Calculations on GaAlS<sub>2</sub>Se (Cm) with DFT-PBEsol yield a volume of 22.5 Å³ per atom. With DFT-HSE06, we obtain for BaSiSe<sub>3</sub> (C2/m) a volume of 29.4 Å³ per atom. Calculations on BaCu<sub>2</sub>Si (Pmmn) with DFT-PBEsol yield a volume of 20.4 Å³ per atom. Calculations on CuSn4 (Ccce) with DFT-PBEsol yield a volume of 23.3 Å³ per atom. With DFT-r2SCAN, we obtain for Zr2O (Pnnm) a volume of 15.9 Å³ per atom. Calculations on Zr2TaGe6 (C222) with DFT-PBEsol yield a volume of 16.9 Å³ per atom. With PET-OMat-S (machine-learned potential), we obtain for Ti<sub>3</sub>Co<sub>2</sub>Zn (P4/mmm) a volume of 14.0 Å³ per atom. Calculations on MnFe<sub>2</sub>Ni (P3m1) with DFT-r2SCAN yield a volume of 12.3 Å³ per atom. Calculations on Pd4Cu3Al2 (P-3m1) with DFT-r2SCAN yield a volume of 13.4 Å³ per atom. With DFT-r2SCAN, we obtain for Nb<sub>2</sub>Si (I4/mcm) a volume of 16.3 Å³ per atom. Calculations on Y3PTe2 (P-3m1) with DFT-PBEsol yield a volume of 26.0 Å³ per atom. With DFT-r2SCAN, we obtain for BeCu<sub>3</sub>S<sub>4</sub> (P-43m) a volume of 16.5 Å³ per atom. With DFT-r2SCAN, we obtain for Y<sub>2</sub>ZrIr<sub>3</sub> (P6<sub>3</sub>/mmc) a volume of 19.4 Å³ per atom. Calculations on BaScAgS<sub>2</sub>Se (Cmcm) with DFT-PBEsol yield a volume of 23.0 Å³ per atom. Calculations on Ni<sub>5</sub>AuCo<sub>2</sub> (I4/mmm) with PET-OMat-S (machine-learned potential) yield a volume of 11.8 Å³ per atom. With DFT-HSE06, we obtain for ordered Cu<sub>2</sub>Al<sub>0.5</sub>In<sub>0.5</sub>S<sub>3</sub> (Cm) a volume of 19.3 Å³ per atom. Calculations on Nb2TaW6 (C2/m) with DFT-r2SCAN yield a volume of 16.5 Å³ per atom. With DFT-HSE06, we obtain for SiO<sub>2</sub> (P6<sub>2</sub>22) a volume of 13.7 Å³ per atom. Experiment gives it a volume of 13.23 Å³/atom (diffraction). Calculations on TaW<sub>2</sub>B<sub>6</sub> (R-3m) with MACE-MPA-0 (machine-learned potential) yield a volume of 8.9 Å³ per atom. Calculations on Hf<sub>3</sub>Sc<sub>3</sub>Ru<sub>4</sub>Ga<sub>2</sub> (I4/mmm) with TM yield a volume of 17.0 Å³ per atom. Calculations on GaAl3AsP2Bi (Cm) with vdW-DF2 yield a volume of 25.7 Å³ per atom. With DFT-r2SCAN, we obtain for Hf<sub>5</sub>ZrAlAs<sub>2</sub> (Amm2) a volume of 19.6 Å³ per atom. With SevenNet-0 (machine-learned potential), we obtain for Cr<sub>2</sub>FeAl (F-43m) a volume of 12.0 Å³ per atom. With r²SCAN-L, we obtain for ordered Mg<sub>0.25</sub>Zn<sub>0.75</sub>Se<sub>0.5</sub>Te<sub>0.25</sub>S<sub>0.25</sub> (Cm) a volume of 24.2 Å³ per atom. Calculations on Chevrel-phase SrMo<sub>6</sub>S<sub>8</sub> with MACE-MPA-0 (machine-learned potential) yield a volume of 19.2 Å³ per atom. When SrMo6S8 (R-3) is measured, the volume is 18.84 Å³/atom (diffraction). Calculations on Fe<sub>6</sub>Co (I4/mmm) with DFT-r2SCAN yield a volume of 11.6 Å³ per atom. Calculations on Pb<sub>4</sub>CdS<sub>5</sub> (I4/m) with r²SCAN+rVV10 yield a volume of 25.0 Å³ per atom. With DFT-HSE06, we obtain for Sr2Pd3ZnAlGa3 (Cm) a volume of 20.4 Å³ per atom. With TM, we obtain for MgScGa (F-43m) a volume of 21.8 Å³ per atom. Calculations on Nb<sub>8</sub>Ge (Fmmm) with DFT-PBEsol yield a volume of 17.2 Å³ per atom. Calculations on Ga<sub>4</sub>Al<sub>2</sub>AsSb<sub>5</sub> (Cm) with DFT-r2SCAN yield a volume of 28.1 Å³ per atom. Calculations on GaAlNAs (Pmn2<sub>1</sub>) with DFT-r2SCAN yield a volume of 15.6 Å³ per atom.